DFT results

Task: estimate the SevenNet-0 (machine-learned potential) result for CdHgSeTe (No. 156).
Answer: B0 37 GPa

Q: What does PBEsol give for the point defect Te_{Cl} in a sheet of YLuCl6 (substitution level 1/24)?
A: The lattice parameter along the a axis is 6.780 Å, the thickness t measured between outermost atomic centres is 3.539 Å, the mean distance between the dopant and its 2 nearest neighbours is 3.031 Å and the relative variation of the area per atom is 0.361 %.

Q: What does r2SCAN give for the neutral point defect V_{Sb} (site 1 of 4) in a sheet of Bi2Sb4Te9 (30-atom supercell, referenced to the pure elements)?
A: The ΔEf is 2.03 eV.

Task: estimate the SevenNet-0 (machine-learned potential) result for a (100)-oriented surface of LaRhSi3 (No. 107) (thickness t = 8.5 Å).
Answer: specific surface energy 0.94 J m-2

Q: What does PBEsol give for the neutral point defect Ge_{C} (site 3 of 4) in GeSi4C4Sn (No. 8) (calculated in a cell of 30 atoms)?
A: The mean outward relaxation of the nearest neighbours around the defect is 0.428 Å and the largest host-atom relaxation distance is 0.428 Å.

Q: What does RPBE give for Al2Se3 (R3)?
A: The calculated largest energy gap near the Fermi level is 1.142 eV and the calculated energy gap between occupied and unoccupied states is 1.142 eV.
As measured, Al2Se3 (wurtzite, P63mc) has a band gap of 3.1 eV (298 K).

Task: estimate the WC result for ScAlB2N4 (No. 6) (remark: doubtful: it includes the strain energy of another functional's geometry).
Answer: ΔH_mix relative to AlBN2 (Pmn21) and ScBN2 (Pmn21) 143.8 meV/atom

Q: What does PBEsol+D3 give for the (11-20) surface of InGaAsSb (R3m) (4.4 Å film) (remark: doubtful: it includes the strain energy of another functional's geometry)?
A: The specific surface energy is 0.51 J m-2.

Task: estimate the HSE06@PBE result for a (010)-oriented surface of alpha-PbF2 (thickness t = 3.9 Å).
Answer: calculated band-gap energy 5.98 eV
In the lab, bulk PbF2 (Fm-3m) shows a band gap of 5.84 eV (298 K, reflectance).

Q: What does PBE give for the point defect Li_{Na} in Na2CaOF2 (No. 123) (substitution level 1/8)?
A: The calculated largest energy gap near the Fermi level is 2.235 eV and the calculated energy gap between occupied and unoccupied states is 2.235 eV.

Task: estimate the LDA result for a sheet of SnPtS2Se2 (C2/m) (3 layers) (remark: doubtful).
Answer: effective mass of electrons 0.50 m₀

Q: What does PBE give for a (001)-oriented surface of KF (No. 225) (thickness t = 16.3 Å)?
A: The ionisation energy is 5.98 eV.
In experiments on KF (Fm-3m), the ionisation energy is 10.44 eV (photoelectric threshold).